DFT results

Q: What does PET-OMAD-S (machine-learned potential) give for rhombohedral ordered Si0.5Ge0.3Sn0.2 in R3m (P = 2 GPa)?
A: The volume per atom is 22.6 A^3/atom.

Task: estimate the DFT (r2SCAN) result for tetragonal C2Co3Ru3Sc2 in P-4m2.
Answer: volume per atom 12.1 A^3/atom

Task: estimate the revPBE+D3(BJ) result for MgHgS2 in R3m.
Answer: volume per atom 23.6 A^3/atom

Q: What does SevenNet-l3i5 (machine-learned potential) give for CoNi3B2 in Fmm2 (+0.75% biaxial strain in the (001) plane)?
A: The volume per atom is 8.8 A^3/atom.

Task: estimate the DFT (r2SCAN) result for monoclinic As3Ga2In in Cm.
Answer: volume per atom 24.6 A^3/atom

Q: What does SevenNet-l3i5 (machine-learned potential) give for cubic AsNiSe in P213 (P = 16 GPa)?
A: The volume per atom is 15.0 A^3/atom.
In the lab, AsNiSe (P213) at ambient pressure shows a volume of 16.66 Å³/atom (diffraction).

Task: estimate the DFT (PBE) result for monoclinic CNZr2 in C2/m ((001) in-plane biaxial strain of +3.6%).
Answer: volume per atom 13.3 A^3/atom

Task: estimate the MACE-MPA-0 (machine-learned potential) result for monoclinic ordered Sn1.5Ge0.5SiN4 in Pm.
Answer: volume per atom 13.8 A^3/atom

Task: estimate the DFT-LDA result for Ni3Al7 in Im-3m.
Answer: volume per atom 14.0 A^3/atom

Q: What does DFT (PBEsol) give for rhombohedral N8Si3Ti3 in R3?
A: The volume per atom is 11.0 A^3/atom.

Q: What does PBE+D3(BJ) give for monoclinic MgO2Sn in Pm (P = 2.5 GPa)?
A: The volume per atom is 15.0 A^3/atom.

Q: What does DFT-LDA give for hexagonal As2BNi6 in P-62m?
A: The volume per atom is 10.4 A^3/atom.

Task: estimate the DFT (PBEsol) result for tetragonal AgCl6Cs2Tl in P4/mmm.
Answer: volume per atom 29.0 A^3/atom

Task: estimate the MACE-MPA-0 (machine-learned potential) result for monoclinic ordered AlTa0.5Nb0.5S4 in C2 ((001) in-plane biaxial strain of -1.5%).
Answer: volume per atom 27.4 A^3/atom

Q: What does MACE-MPA-0 (machine-learned potential) give for orthorhombic P4Sr3 in Fdd2?
A: The volume per atom is 26.1 A^3/atom.
In experiments on P4Sr3 (Fdd2), the volume is 25.90 Å³/atom (diffraction).

Task: estimate the GFN1-xTB (tight binding) result for face-centered cubic Rh.
Answer: volume per atom 14.2 A^3/atom
As measured, it has a volume of 13.75 Å³/atom (diffraction).

Q: What does Tersoff (force field) give for zinc-blende AsGa ((110) in-plane biaxial strain of -2%)?
A: The volume per atom is 22.1 A^3/atom.
When unstrained AsGa (F-43m) is measured, the volume is 22.59 Å³/atom (diffraction).

Q: What does DFT (PBEsol) give for rammelsbergite (NiAs2) in Pnnm (+2.4% uniaxial strain along [010])?
A: The volume per atom is 16.2 A^3/atom.
As measured, unstrained NiAs2 (Pnnm) has a volume of 16.29 Å³/atom (diffraction).

Q: What does SevenNet-0 (machine-learned potential) give for Sc2InBN4 in P4/mmm?
A: The volume per atom is 11.3 A^3/atom.

Task: estimate the DFT (PBE) result for trigonal FeNiO2 in P3m1 ((0001) in-plane biaxial strain of -2.4%).
Answer: volume per atom 9.5 A^3/atom

Q: What does MS2 give for AuPb4 in Ccce (started as Ccce)?
A: The volume per atom is 27.8 A^3/atom.

Q: What does PBE+D3(BJ) give for trigonal ordered InAs0.25Sb0.75 in P3m1?
A: The volume per atom is 33.7 A^3/atom.

Task: estimate the DFT (r2SCAN) result for trigonal AgBr2K in P-3m1.
Answer: volume per atom 29.3 A^3/atom

Q: What does DFT (PBEsol) give for LiNi3Cu3Sn in Amm2 (-2.4% biaxial strain in the (100) plane)?
A: The volume per atom is 11.7 A^3/atom.